First-principles data

Within HSE06+D3(BJ), CaCd<sub>3</sub>F<sub>4</sub>Cl<sub>4</sub> (Pm) is found to have a cell volume per atom of 19.0 Å³/atom. Li<sub>2</sub>LaAlO<sub>4</sub> (I-42m) (+2.4% biaxial strain in the (110) plane) was studied in DFT (LDA), where its cell volume per atom equals 11.1 Å³/atom. Within r2SCAN+D3(BJ), CsH<sub>2</sub>P (Amm2) is found to have a cell volume per atom of 21.7 Å³/atom. LaPbSbO<sub>6</sub> (P312) (at 15 GPa) was studied in BLYP, where its cell volume per atom equals 14.1 Å³/atom. Experiment gives PbSe (Fm-3m) a volume of 28.67 Å³/atom (298 K, diffraction). lead selenide (PbSe) (P6<sub>3</sub>/mmc) was studied in vdW-DF3-opt2, where its cell volume per atom equals 29.2 Å³/atom. Within DFT-PBEsol, RbLiTeO<sub>4</sub> (I-4) is found to have a cell volume per atom of 18.4 Å³/atom. vanadium monohydride (VH) (Cccm) was studied in DFT-PBEsol, where its cell volume per atom equals 7.7 Å³/atom. ordered Ta<sub>0.5</sub>Nb<sub>0.5</sub>C (P-6) was studied in SCAN, where its cell volume per atom equals 12.3 Å³/atom. ditungsten nitride (W<sub>2</sub>N) (Pmmn) was studied in hybrid DFT (HSE06), where its cell volume per atom equals 11.9 Å³/atom. In the lab, unstrained Cu3Sn (Cmcm) shows a volume of 14.29 Å³/atom (293 K, diffraction). Within DFT (LDA), Cu3Sn (P63/mmc) (-1% biaxial strain in the (0001) plane) is found to have a cell volume per atom of 13.3 Å³/atom. In the lab, MnCo2Si (Fm-3m) shows a volume of 11.09 Å³/atom (diffraction). Within MACE-MPA-0 (machine-learned potential), full-Heusler MnCo<sub>2</sub>Si is found to have a cell volume per atom of 11.0 Å³/atom. ordered Sn<sub>0.125</sub>Si<sub>0.375</sub>Ge<sub>0.5</sub> (P3m1) was studied in r2SCAN+rVV10, where its cell volume per atom equals 22.9 Å³/atom.